{"formula": "Mg4SSe2Te", "sg": "#156", "xc": "AM05", "calculated bandgap [eV]": 1.56}
{"formula": "Co2Ni3Cu3", "sg": "#99", "xc": "SCAN", "magnetic moment per atom [Bohr magnetons per atom]": 0.70}
{"formula": "Hf2RuNi", "sg": "#71", "xc": "PET-OMat-S (machine-learned potential)", "polycrystalline shear wave velocity [km/s]": 2.029, "θD from elastic constants [K]": 266.4}
{"formula": "BaMoS4", "sg": "I41/a", "xc": "AM05", "directionally averaged hole effective mass (harmonic mean) [mₑ]": 1.170}
{"formula": "VNb2TaC4", "sg": "#160", "xc": "PBE", "volume [A^3/atom]": 10.7}
{"formula": "cubic K2SiF6", "sg": "Fm-3m", "xc": "r2SCAN", "low-frequency dielectric constant": 5.0}
{"formula": "B2 NbRu", "xc": "TPSS", "volume [A^3/atom]": 15.9, "measured": "volume = 16.14 Å³/atom (diffraction)"}
{"formula": "SbBO3", "sg": "#11", "xc": "PBE", "crystallographic density Dx [g/cm^3]": 4.074, "mean nearest-neighbor separation [angstrom]": 1.505, "lattice parameter a [angstrom]": 4.569, "b-axis length [angstrom]": 5.158, "length of lattice vector c [angstrom]": 6.647, "β (conventional cell) [°]": 110.0}
{"formula": "GaN", "case": "+1.5% shear strain between [1-100] and [0001]", "xc": "PBEsol", "energy difference ΔE with respect to the unstrained lattice [meV per atom]": 0.735, "shearing stress (τ) [GPa]": 1.382}
{"formula": "AgCu", "sg": "#156", "case": "-0.75% biaxial strain in the (11-20) plane", "xc": "LDA", "electronic DOS in a window of about ±0.2 eV centered on the Fermi energy [states/eV per atom]": 0.271, "average vF [10⁵ m/s]": 11.55, "direction-averaged in-plane stress σip (positive for tension) [GPa]": -1.250}
{"formula": "ordered In0.5Ga0.5S", "case": "2D slab", "xc": "PBE+D3(BJ)", "remark": "doubtful: it includes the strain energy of another functional's geometry", "formation energy [eV atom⁻¹]": -0.57}
{"formula": "FeGa2Te4", "sg": "#111", "case": "-1% biaxial strain in the (001) plane", "xc": "MACE-MPA-0 (machine-learned potential)", "energy difference ΔE with respect to the unstrained lattice [meV per atom]": 0.943, "direction-averaged in-plane stress σip (positive for tension) [GPa]": -0.486}
{"formula": "hcp Cu", "case": "+0.75% biaxial strain in the (10-10) plane", "xc": "LDA", "calculated bandgap [eV]": 0.00, "measured": "unstrained Cu (phase not stated): band gap = 0 eV (a metal, no gap)"}
{"formula": "BaCo2CN", "sg": "#69", "case": "+3% biaxial strain in the (001) plane", "xc": "PBE", "electronic DOS in a window of about ±0.2 eV centered on the Fermi energy [states/eV per atom]": 0.587, "energy difference ΔE with respect to the unstrained lattice [meV per atom]": 36.29, "direction-averaged in-plane stress σip (positive for tension) [GPa]": 10.51}
{"formula": "LiCuZrS3", "sg": "Cmcm", "case": "+0.75% biaxial strain in the (001) plane", "xc": "PET-MAD-S 1.6+D3(BJ) (machine-learned potential)", "volume [A^3/atom]": 18.0}
{"formula": "HgSnS2", "sg": "#187", "xc": "r2SCAN+rVV10", "electronic DOS in a window of about ±0.2 eV centered on the Fermi energy [states/eV per atom]": 0.178}